Calculated properties

1. gallium arsenide, uniaxially strained by +3% along [001]: BLYP energy relative to the unstrained structure 4.665 meV per atom, stress along the uniaxial loading direction (positive for tension) 2.078 GPa
2. tetragonal silver aluminum selenide (space group P-4m2), under biaxial strain of -1.5% in the (001) plane: mTASK calculated minimum direct band gap 2.681 eV; vs experimental value: unstrained AgAlSe2 (I-42d): band gap 2.55 eV
3. orthorhombic VK2I3F (space group Immm): DFT-HSE06 calculated energy gap 2.81 eV
4. zinc-blende CdS (space group F-43m): PET-OMAD-S (machine-learned potential) directionally averaged lattice thermal conductivity κL at 300 K 16.62 W m⁻¹ K⁻¹, average κL at 300 K (isotopically pure) 17.52 W m⁻¹ K⁻¹; vs experimental value: CdS (P63mc): thermal conductivity 16 W/(m K) (300 K)
5. tetragonal Cd5OS4 (space group I-4m2): DFT-PBEsol Debye temperature ΘD from the average sound velocity 212.4 K
6. InGaSe2Te (space group Cm): optPBE-vdW formation energy from the elements -0.42 eV per atom
7. tetragonal Al4NPAs2 (space group P-42m), under biaxial strain of -1% in the (001) plane: PET-MAD-S 1.6 (machine-learned potential) mean atomic volume 18.2 Å³/atom
8. monoclinic Cd2PCl2 (space group C2/m): HSE06+BSE real part of the complex refractive index at 589 nm with excitonic effects 2.574
9. orthorhombic Al3NP2 (space group Imm2), pressurized to 15 GPa: DFT-HSE06 calculated energy gap 0.64 eV
10. monoclinic Ca6Se3TeS2 (space group C2/m): PET-OMAD-S (machine-learned potential) incompressibility 50 GPa
11. rhombohedral ZnHg3MgTe5 (space group R3m): DFT (LDA) formation energy from the elements -0.32 eV per atom
12. tetragonal IrKRb2Cl6 (space group I4/m): rMS-RPBEl formation energy from the elements -1.31 eV per atom